{"formula": "rocksalt scandium antimonide", "expt.": "bulk modulus = 58 GPa (powder, synchrotron X-ray diffraction under pressure)", "xc": "PBE", "bulk modulus K [GPa]": 66}